Computed values

formula, symmetry, case, functional, remark, result, measured
rock-salt ZrN, Fm-3m, "(001) surface, 6.8 Å film", optB86b-vdW, -, theoretical VBM–CBM gap 0.00 eV, "bulk ZrN (Fm-3m): band gap 0 eV (a metal, no gap)"
CoFe, Cmmm, "(010) surface plane, 8.0 Å film", DFT-PBEsol, -, magnetic moment 2.21 μ_B/atom, -
B2 NiMn, -, "neutral antisite Ni on the Mn sublattice (Ni_Mn), 32-atom cell, Ni-rich", DFT-PBE, -, ΔEf -0.05 eV, -
WTaO4, P-42_1m, "substitutional F on the O site (F_O) (next to 2 Ta and 1 W), 1 in 16", DFT-PBE, -, density of states within about 0.4 eV of the Fermi energy 0.341 states/eV per atom, -
MgZn5O6, R3, "neutral Zn vacancy (site 2 of 3), 24-atom cell, from the pure elements", PW91, doubtful: it includes the strain energy of another functional's geometry, ΔEf 6.01 eV, -
C15 HfZn2, Fd-3m, "neutral B in an interstitial position (B_i), 24-atom cell, Zn-rich", DFT-PBEsol, -, ΔEf 1.42 eV, -
PbSn2SSe2, P3m1, -, LAK, -, theoretical maximum bandgap in the neighbourhood of the Fermi energy 0.453 eV; theoretical energy separation between the highest filled and lowest empty states 0.453 eV, -
Zn5S2Se2Te, Imm2, "(010) surface plane, 6.0 Å film", DFT-r2SCAN, "doubtful: the cells may differ in a second way, such as a distortion that only some of them made, so their differences needn't come from the stated change", conduction band minimum below the vacuum level 3.57 eV, -
Hf2ZrBC2, P3m1, "substitutional Ti on the Zr site (Ti_Zr), 1 in 4", vdW-DF2, -, density of states within about 0.4 eV of the Fermi energy 0.259 states/eV per atom, -
Al2O3, Pbcn, "(100) surface, 10.6 Å film", rigid-ion Morse (force field), -, surface formation energy 2.62 J/m^2, Al2O3 (phase not stated): mean surface energy 0.905 J/m² (face)
Si2CGe, P3m1, -, DFT-PBEsol, -, density of states within about 0.4 eV of the Fermi energy 0.257 states/eV per atom, -
RuCuAl4, R-3m, "neutral antisite Cu on the Ru sublattice (Cu_Ru), 24-atom cell, from the pure elements", rVV10, doubtful: it includes the strain energy of another functional's geometry, ΔEf 0.42 eV, -
WMoGe2Si2, P4mm, -, PET-OMAD-S (machine-learned potential), -, atomic volume 14.1 Å3/atom, -
WTaS3Se, P3m1, "neutral S-on-Ta antisite (next to 6 S), 36-atom cell, from the pure elements", r2SCAN+D3(BJ), -, ΔEf 5.88 eV, -
NbWS3Se, P1, "neutral S vacancy (site 6 of 6), 24-atom cell", rVV10, -, density of states within about 0.4 eV of the Fermi energy 0.420 states/eV per atom, -
Ti3CN2, P-3m1, "neutral B in an interstitial position (B_i), 24-atom cell, from the pure elements", DFT-PBE, doubtful: it includes the strain energy of another functional's geometry, ΔEf 3.27 eV, -
Al3BAs4, R3m, "neutral vacant Al site (Va_Al) (site 3 of 3), 32-atom cell, from the pure elements", DFT-PBE, doubtful: it includes the strain energy of another functional's geometry, ΔEf 2.83 eV, -
rhenium (Re), P6_3/mmc, "(0001) surface plane, 4.5 Å film", WC, -, vacuum work function 4.89 eV, "Re (hcp, P63/mmc): work function 5.5 eV ((0001) face, highest reported value)"
SnSiO4, P21212, -, SevenNet-0 (machine-learned potential), -, heat of formation -1.99 eV atom⁻¹, -
Cd5S2Se2Te, I-4m2, "(100) surface plane, 4.3 Å film", HSEsol, -, theoretical VBM–CBM gap 2.36 eV, -
Pd2GeSi, Pmn21, -, DFT-PBEsol, -, crystal density 8.580 g cm⁻³; average distance from each atom to its closest neighbor 2.465 Å; a 3.434 Å; b 5.727 Å; unit-cell parameter c 6.170 Å; mean separation ⟨d⟩ between palladium and its 10 closest neighbors 2.692 Å, -
Sc4AlN5, C2/m, "(100) surface, 4.5 Å film", DFT-PBE, -, average distance from each atom to its closest neighbor 1.970 Å; slab thickness between the outermost nuclei 3.001 Å; minimum atomic pair distance r_min 1.894 Å, -
PdPt3Se4S4, P-1, -, DFT-PBEsol, -, crystal density 7.376 g cm⁻³; average distance from each atom to its closest neighbor 2.287 Å; a 5.544 Å; b 5.637 Å; unit-cell parameter c 8.196 Å; mean separation ⟨d⟩ between palladium and its 4 closest neighbors 2.370 Å, -
InGaAlAs3, Imm2, "(100) surface plane, 8.2 Å film", PET-OMAD-S (machine-learned potential), -, surface formation energy 0.63 J/m^2, -
Al4PAs3, Cm, "neutral antisite Al on the P sublattice (Al_P) (site 2 of 2), 32-atom cell, from the pure elements", DFT-PBE, -, ΔEf 3.88 eV, -
SnSi2, P3m1, "neutral vacant Sn site (Va_Sn) (site 2 of 2), 24-atom cell", DFT-PBEsol, -, average outward movement of the atoms coordinating the defect site -0.790 Å; largest atomic shift in the host crystal 2.664 Å, -
TiSi, Cmmm, "(100) surface, 3.6 Å film", DFT (LDA), -, vacuum work function 3.98 eV, -
Na4Mg4Sb3P, Cm, -, DFT-r2SCAN, -, crystal density 2.668 g cm⁻³; average distance from each atom to its closest neighbor 2.804 Å; a 21.07 Å; b 4.642 Å; unit-cell parameter c 8.037 Å; β (conventional cell) 112.0 deg, -
karelianite (vanadium trioxide), -, "(0001) surface plane, 4.8 Å film", AM05, -, vacuum work function 2.68 eV, V2O3 (R-3c): work function 4.9 eV (photoemission spectroscopy)
calcite calcium carbonate, -, "neutral vacant O site (Va_O), 40-atom cell", DFT-PBEsol, -, theoretical maximum bandgap in the neighbourhood of the Fermi energy 3.220 eV; theoretical energy separation between the highest filled and lowest empty states 3.220 eV, -
PbCl2-type calcium fluoride, -, "(001) surface plane, 7.0 Å film", DFT (LDA), -, E_vac − E_VBM 8.43 eV, "CaF2 (Fm-3m): ionisation energy 11.96 eV (printed as work function, counted from valence band top)"
BaTaS3, P6_3/mmc, -, DFT-PBE, -, a 6.935 Å; unit-cell parameter c 5.733 Å, "a = 6.846, c = 5.744 Å (X-ray diffraction)"